Relaxed structures from a DFT study of interstitial Mo in GeO2 (P42/mnm)

They can include metastable forms and reference structures, such as a clean host or a free molecule. Learned potentials proposed many of the starting structures, and made any amorphous part.

A periodic cell (Ge32MoO64, charge +1, net moment 1 μB), relaxed in DD-RSH-CAM with forces of up to 0.27 eV/Å left:
97
Lattice="0 8.8233 -5.7402 8.8233 0 -5.7402 -8.8233 0 -5.7402" pbc="T T T"
O 1.055 7.941 -15.57
O 1.354 5.76 -14.319
O -1.332 7.443 -14.35
Ge 0.032 8.803 -14.272
O 0.879 3.786 -12.989
O -0.898 5.275 -12.918
Ge -2.184 6.598 -12.908
Ge 2.228 6.607 -12.885
O -3.518 7.964 -12.916
O 0.87 7.952 -12.86
O 5.315 7.965 -12.884
O -1.358 3.039 -11.495
O 3.062 3.128 -11.513
Ge -4.391 4.41 -11.485
Ge -0.029 4.437 -11.505
O -3.056 5.76 -11.477
O 1.355 5.773 -11.46
O 5.756 5.762 -11.47
O -1.33 7.446 -11.477
O 3.089 7.448 -11.46
Ge 0.004 8.814 -11.458
Ge 4.411 8.811 -11.457
O -5.734 7.383 -11.447
O 7.442 7.429 -11.448
Ge -4.123 8.789 -11.438
O 0.798 3.592 -10.055
Ge -2.259 2.234 -10.016
Ge 2.082 2.315 -10.002
O -3.539 3.572 -10.049
O 5.275 3.561 -10.04
O -5.234 5.229 -10.043
O -0.862 5.242 -10.046
O 3.56 5.252 -10.032
Ge -6.578 6.479 -9.966
Ge -2.133 6.589 -10.03
Ge 2.219 6.613 -10.042
Ge 6.567 6.598 -10.013
O -3.415 7.911 -10.006
O 0.881 7.972 -10.043
O 5.272 7.983 -10.014
O -0.96 0.853 -9.934
O -5.7 3.09 -8.681
O -3.125 1.385 -8.559
O 5.715 1.381 -8.634
O 3.052 3.025 -8.614
O -1.361 3.061 -8.599
O 7.474 3.064 -8.6
Ge -4.35 4.431 -8.595
Ge -0.019 4.413 -8.591
Ge 4.403 4.395 -8.625
Ge 8.782 4.464 -8.642
O -3.031 5.75 -8.601
O 1.346 5.74 -8.627
O 5.746 5.761 -8.592
O -5.659 7.371 -8.557
O -1.277 7.411 -8.58
O 3.098 7.419 -8.599
Ge -4.369 8.749 -8.574
Ge 4.371 8.822 -8.583
O 1.261 1.382 -8.464
Ge -6.624 2.505 -7.289
O 3.574 0.814 -7.166
Ge -2.178 2.216 -7.169
Ge 2.206 2.179 -7.157
Ge 6.561 2.229 -7.193
O -3.531 3.564 -7.165
O 0.86 3.589 -7.17
O 5.249 3.557 -7.181
O -5.245 5.248 -7.176
O 3.551 5.228 -7.173
O -0.858 5.258 -7.16
Ge 2.198 6.518 -7.204
Ge -2.203 6.588 -7.175
O 0.987 7.998 -7.238
O -0.891 0.812 -7.137
O -5.332 0.778 -7.049
O -7.817 1.71 -6.32
Ge 8.394 0.115 -5.738
O 5.77 1.348 -5.723
O -3.011 1.378 -5.723
O 1.347 1.356 -5.738
O 3.074 3.043 -5.75
O -1.336 3.056 -5.728
Ge -4.406 4.407 -5.734
Ge 0.005 4.406 -5.74
O 1.343 5.769 -5.724
Mo -6.891 0.22 -5.563
O -5.177 0.614 -4.341
O -0.855 0.832 -4.291
O 3.558 0.842 -4.292
Ge -2.175 2.222 -4.282
Ge 2.197 2.201 -4.349
O 0.857 3.601 -4.313
O -0.876 5.275 -4.314
O 1.366 1.42 -2.957
Ge 0.065 0.017 -2.88
O -1.045 0.772 -1.533

A periodic cell (Ge32MoO64), relaxed in DD-RSH-CAM with forces of up to 0.27 eV/Å left:
97
Lattice="0 8.8233 -5.7402 8.8233 0 -5.7402 -8.8233 0 -5.7402" pbc="T T T"
O 1.039 7.929 -15.54
O 1.364 5.748 -14.317
O -1.337 7.432 -14.341
Ge 0.04 8.803 -14.269
O 0.892 3.784 -12.981
O -0.897 5.269 -12.914
Ge -2.187 6.595 -12.907
Ge 2.229 6.607 -12.887
O -3.516 7.96 -12.911
O 5.312 7.963 -12.885
O 0.866 7.944 -12.847
O -1.351 3.032 -11.492
O 3.077 3.175 -11.536
Ge -4.393 4.418 -11.488
Ge -0.02 4.433 -11.504
O -3.054 5.756 -11.479
O 1.362 5.772 -11.459
O 5.755 5.757 -11.469
O -5.743 7.387 -11.451
O -1.328 7.44 -11.477
O 3.092 7.45 -11.46
Ge 0.003 8.811 -11.452
Ge 4.413 8.814 -11.456
O 7.427 7.422 -11.44
Ge -4.142 8.791 -11.44
O -3.536 3.577 -10.053
O 0.796 3.602 -10.052
Ge -2.257 2.231 -10.011
Ge 2.05 2.274 -10.006
O 5.276 3.56 -10.038
O -5.237 5.241 -10.048
O -0.865 5.246 -10.049
O 3.566 5.259 -10.03
Ge -6.596 6.504 -9.972
Ge -2.13 6.592 -10.029
Ge 2.222 6.615 -10.04
Ge 6.565 6.595 -10.008
O -3.411 7.903 -10.013
O 0.876 7.965 -10.048
O 5.273 7.983 -10.011
O -1.011 0.837 -9.9
O -5.699 3.101 -8.689
Ge -4.449 0.008 -8.58
O -3.13 1.398 -8.556
O 5.714 1.382 -8.632
O 3.038 3.024 -8.615
O -1.358 3.067 -8.594
O 7.479 3.058 -8.596
Ge -4.351 4.442 -8.603
Ge -0.015 4.418 -8.592
Ge 4.39 4.385 -8.624
Ge 8.793 4.457 -8.634
O 1.357 5.731 -8.63
O -3.028 5.75 -8.601
O 5.742 5.753 -8.59
O -5.661 7.373 -8.552
O -1.281 7.41 -8.582
O 3.109 7.423 -8.605
Ge -4.369 8.745 -8.577
O 1.236 1.385 -8.421
Ge -6.57 2.5 -7.272
O 0.986 7.967 -7.282
O 3.575 0.814 -7.164
Ge -2.18 2.216 -7.166
Ge 2.205 2.182 -7.156
Ge 6.571 2.214 -7.188
O -3.522 3.574 -7.172
O 0.857 3.598 -7.164
O 5.249 3.553 -7.18
O 3.547 5.232 -7.173
O -5.23 5.27 -7.186
O -0.86 5.261 -7.16
Ge 2.188 6.543 -7.203
Ge -2.199 6.594 -7.175
O -5.275 0.818 -7.074
O -0.902 0.802 -7.127
O -7.814 1.663 -6.438
O 3.073 3.047 -5.75
Ge 8.398 0.106 -5.703
O -3.01 1.377 -5.718
O 1.347 1.358 -5.739
O 5.759 1.354 -5.72
O -1.336 3.058 -5.724
Ge -4.402 4.414 -5.739
Ge 0.005 4.414 -5.737
O 1.335 5.773 -5.725
Mo -6.908 0.259 -5.574
Ge 2.197 2.201 -4.354
O -5.166 0.595 -4.329
O -0.857 0.828 -4.287
O 3.567 0.848 -4.299
Ge -2.178 2.219 -4.279
O 0.857 3.603 -4.314
O -0.877 5.269 -4.304
O 1.377 1.41 -2.993
Ge 0.08 0.025 -2.868
O -1.068 0.751 -1.523

A periodic cell (Ge32MoO64, charge +4), relaxed in DD-RSH-CAM with forces of up to 0.16 eV/Å left:
97
Lattice="0 8.8233 -5.7402 8.8233 0 -5.7402 -8.8233 0 -5.7402" pbc="T T T"
O 1.01 7.911 -15.645
O -1.32 7.471 -14.352
O 1.351 5.723 -14.31
O 0.858 3.627 -12.93
O -0.866 5.267 -12.914
Ge -2.17 6.616 -12.897
Ge 2.224 6.611 -12.897
O -3.542 8 -12.919
O 0.87 7.995 -12.896
O 5.288 7.956 -12.914
O 1.286 1.68 -11.515
O -1.333 3.026 -11.48
O 3.115 3.125 -11.485
Ge -0.021 4.452 -11.484
Ge 4.448 4.452 -11.475
O -3.061 5.784 -11.476
O 1.354 5.783 -11.48
O 5.765 5.761 -11.476
O -5.766 7.353 -11.512
O -1.349 7.486 -11.469
O 3.078 7.455 -11.482
Ge 4.404 8.783 -11.476
Mo -7.105 8.738 -11.296
O -3.537 3.557 -10.053
Ge -2.163 6.613 -10.05
Ge 2.227 6.613 -10.06
Ge -2.259 2.274 -10.006
Ge 2.237 2.466 -9.997
O 0.849 3.627 -10.036
O 5.291 3.583 -10.042
O -5.192 5.181 -10.046
O -0.863 5.262 -10.043
O 3.568 5.256 -10.037
Ge -6.53 6.309 -9.961
Ge 6.584 6.564 -10.006
O -3.569 8.008 -10.045
O 0.887 7.984 -10.035
O 5.292 7.964 -10.039
O -0.915 0.88 -9.917
O -3.113 1.386 -8.567
O 1.344 1.396 -8.64
O 5.693 1.385 -8.646
O -5.696 3.064 -8.641
O -1.353 3.069 -8.602
O 3.114 3.067 -8.575
O 7.459 3.072 -8.608
Ge -4.345 4.4 -8.579
Ge -0.026 4.423 -8.592
Ge 4.458 4.424 -8.632
Ge 8.791 4.41 -8.617
O 1.346 5.743 -8.638
O -3.054 5.769 -8.638
O 5.769 5.775 -8.576
O -5.721 7.382 -8.625
O 3.109 7.406 -8.619
O -1.319 7.458 -8.591
Ge -4.412 8.775 -8.583
Ge 4.403 8.788 -8.622
Ge -0.03 0.042 -8.489
Ge 2.261 6.425 -7.254
O 3.561 0.821 -7.184
Ge -2.192 2.245 -7.171
Ge 2.202 2.192 -7.163
Ge 6.556 2.276 -7.21
Ge -6.584 2.418 -7.236
O -3.521 3.58 -7.163
O 0.861 3.567 -7.179
O 5.278 3.563 -7.173
O 3.596 5.208 -7.176
O -5.243 5.255 -7.184
O -0.851 5.267 -7.161
Ge -2.234 6.557 -7.207
O 1.03 7.971 -7.197
O -0.87 0.872 -7.124
O -5.425 0.759 -7.042
Ge -4.214 0.068 -5.754
Ge 8.092 0.163 -5.758
Ge 4.457 4.372 -5.751
Ge 0.016 0.009 -5.71
O 5.888 1.269 -5.74
O -3.055 1.418 -5.728
O 1.358 1.355 -5.736
O 3.086 3.034 -5.744
O -1.342 3.058 -5.729
Ge -0.005 4.378 -5.733
O 1.374 5.726 -5.725
O -1.406 7.402 -5.736
O -5.487 0.767 -4.427
O 3.573 0.833 -4.301
O -0.846 0.856 -4.296
Ge -2.185 2.231 -4.29
Ge 2.212 2.193 -4.32
O 0.866 3.568 -4.293
O -0.851 5.271 -4.304
Ge 0.04 0.008 -2.911
O 1.374 1.397 -2.846
O -0.929 0.889 -1.571

A periodic cell (Ge32MoO64, charge +3, net moment 1 μB), relaxed in HSE06 with forces of up to 0.25 eV/Å left:
97
Lattice="0 8.8233 -5.7402 8.8233 0 -5.7402 -8.8233 0 -5.7402" pbc="T T T"
O 1.02 7.901 -15.671
O -1.328 7.454 -14.358
O 1.333 5.722 -14.308
Ge 4.378 8.785 -14.337
O 0.838 3.647 -12.933
O -0.899 5.262 -12.913
Ge -2.191 6.613 -12.907
Ge 2.212 6.609 -12.897
O -3.552 7.996 -12.922
O 0.874 7.984 -12.907
O 5.281 7.977 -12.918
O 1.284 1.754 -11.481
O -1.343 3.012 -11.48
Ge -0.046 4.446 -11.48
Ge 4.446 4.452 -11.48
O -3.093 5.785 -11.48
O 1.331 5.78 -11.48
O 5.744 5.772 -11.48
O -5.731 7.287 -11.48
O 7.411 7.413 -11.48
O -1.362 7.483 -11.48
O 3.076 7.452 -11.48
Mo -7.074 8.746 -11.48
Ge 4.392 8.8 -11.48
Ge -2.191 6.613 -10.054
Ge 2.212 6.609 -10.063
O 0.873 7.983 -10.053
Ge -2.283 2.25 -10.016
Ge 2.211 2.447 -10.006
O -3.548 3.565 -10.047
O 0.836 3.646 -10.028
O 5.302 3.584 -10.049
O -5.248 5.18 -10.036
O -0.899 5.262 -10.047
O 3.556 5.252 -10.039
Ge -6.575 6.386 -9.967
Ge 6.576 6.581 -10.016
O -3.552 7.996 -10.038
O 5.281 7.977 -10.042
O -0.978 0.858 -9.921
O 1.335 1.394 -8.653
O 5.663 1.386 -8.655
O 1.334 5.721 -8.653
Ge 0.006 0.001 -8.556
O -3.16 1.387 -8.565
O -5.712 3.053 -8.634
O -1.368 3.061 -8.613
O 3.111 3.053 -8.586
O 7.455 3.061 -8.607
Ge -4.371 4.409 -8.584
Ge -0.05 4.42 -8.597
Ge 4.452 4.409 -8.636
Ge 8.773 4.42 -8.623
O -3.079 5.777 -8.633
O 5.744 5.777 -8.587
O -5.71 7.386 -8.603
O 3.113 7.386 -8.617
O -1.328 7.454 -8.603
Ge 4.378 8.785 -8.624
Ge 2.248 6.386 -7.253
O 1.019 7.9 -7.289
O 3.527 0.825 -7.185
O -0.874 0.85 -7.167
Ge -2.196 2.226 -7.184
Ge 2.184 2.188 -7.169
Ge 6.54 2.25 -7.204
Ge -6.612 2.446 -7.214
O -3.521 3.584 -7.171
O 0.851 3.56 -7.187
O 5.276 3.565 -7.173
O 3.576 5.18 -7.184
O -5.268 5.251 -7.181
O -0.875 5.265 -7.168
Ge -2.248 6.581 -7.204
O -5.465 0.746 -7.046
Ge -4.222 0.041 -5.74
Ge -0.002 0.004 -5.74
Ge 8.219 0.141 -5.74
O 5.791 1.311 -5.74
O -3.071 1.408 -5.74
O 1.328 1.354 -5.74
O -1.344 3.047 -5.74
O 3.069 3.027 -5.74
O -5.688 3.131 -5.74
Ge -0.016 4.38 -5.74
Ge 4.429 4.372 -5.74
O 1.343 5.712 -5.74
O -5.465 0.746 -4.435
O 3.527 0.825 -4.295
O -0.874 0.85 -4.313
Ge -2.196 2.226 -4.296
Ge 2.184 2.188 -4.312
O 0.851 3.56 -4.293
O -0.875 5.265 -4.313
Ge 0.006 0.001 -2.924
O 1.335 1.394 -2.827
O -0.978 0.858 -1.559

A periodic cell (Ge32MoO64, charge +5, atomic moments summing to 0.9 μB), relaxed in r2SCAN with forces of up to 0.21 eV/Å left:
97
Lattice="0 8.8233 -5.7402 8.8233 0 -5.7402 -8.8233 0 -5.7402" pbc="T T T"
O 1.004 8.07 -15.893
O -1.302 7.406 -14.38
Ge -0.023 8.816 -14.35
O 1.255 5.79 -14.314
Ge -2.229 6.457 -12.996
O 0.793 3.653 -12.916
O -0.907 5.237 -12.922
Ge 2.206 6.626 -12.906
O -3.471 7.949 -12.932
O 0.876 8.007 -12.933
O 5.283 7.985 -12.945
O 1.257 1.435 -11.473
O -1.333 3.023 -11.487
O 3.024 3.062 -11.487
Ge -0.055 4.448 -11.47
Ge 4.371 4.462 -11.486
O -3.089 5.747 -11.482
O 1.277 5.823 -11.474
O 5.702 5.784 -11.493
O -1.371 7.453 -11.482
O 3.064 7.475 -11.483
Ge -2.702 8.706 -11.495
Ge 8.617 8.779 -11.47
O -5.68 7.192 -11.447
Ge -2.243 2.202 -10.058
O 5.247 3.599 -10.067
Ge 6.587 6.588 -10.064
O 5.297 7.969 -10.079
O -0.919 0.814 -10.025
Ge 2.121 2.372 -9.97
O -3.532 3.562 -10.031
O 0.827 3.627 -10.047
O -5.298 5.191 -10.046
O -0.901 5.234 -10.033
O 3.487 5.246 -10.039
Ge -6.657 6.439 -9.988
Ge -2.219 6.469 -9.975
Ge 2.215 6.632 -10.048
O -3.452 7.954 -10.047
O 0.89 8.023 -10.021
O 5.706 1.379 -8.664
O 5.691 5.754 -8.656
O -5.744 7.426 -8.655
Ge 4.462 8.786 -8.669
O -3.1 1.369 -8.582
O 1.246 1.411 -8.589
O -1.317 3.031 -8.637
O -5.746 3.076 -8.64
O 3.077 3.057 -8.596
Ge -4.422 4.413 -8.61
Ge -0.032 4.41 -8.583
Ge 4.394 4.395 -8.624
Ge 8.77 4.427 -8.648
O -3.124 5.759 -8.581
O 1.266 5.796 -8.644
O -1.279 7.41 -8.587
Ge -4.42 8.809 -8.633
O 3.095 7.439 -8.549
O -5.314 0.928 -7.255
Ge -6.721 2.48 -7.255
O 3.51 0.83 -7.212
Ge 2.214 2.211 -7.174
Ge 6.57 2.2 -7.178
Ge -2.216 2.346 -7.214
O -3.578 3.596 -7.171
O 0.886 3.585 -7.181
O 5.289 3.564 -7.195
O -5.344 5.239 -7.188
O -0.914 5.231 -7.173
O 3.537 5.187 -7.175
Ge 2.177 6.399 -7.214
Ge -2.24 6.603 -7.176
O -1.027 0.754 -7.087
O 1.063 8.077 -7.047
Mo -6.125 0.122 -5.901
Ge 4.392 0.003 -5.772
O 5.733 1.343 -5.75
O -1.342 7.395 -5.751
Ge 0.155 0.05 -5.743
O 1.329 1.412 -5.74
O -3.183 1.548 -5.745
O 3.092 3.023 -5.742
O -1.325 3.057 -5.746
Ge -0.018 4.387 -5.745
Ge 4.423 4.352 -5.738
O 1.274 5.742 -5.733
O -1.008 0.771 -4.389
O -5.431 0.843 -4.311
O 3.525 0.824 -4.301
Ge 2.219 2.209 -4.311
Ge -2.22 2.345 -4.279
O 0.871 3.575 -4.298
O -0.923 5.229 -4.323
Ge -0.034 0.019 -2.888
O 1.281 1.416 -2.86
O -1.324 3.032 -2.851
O -0.904 0.81 -1.455
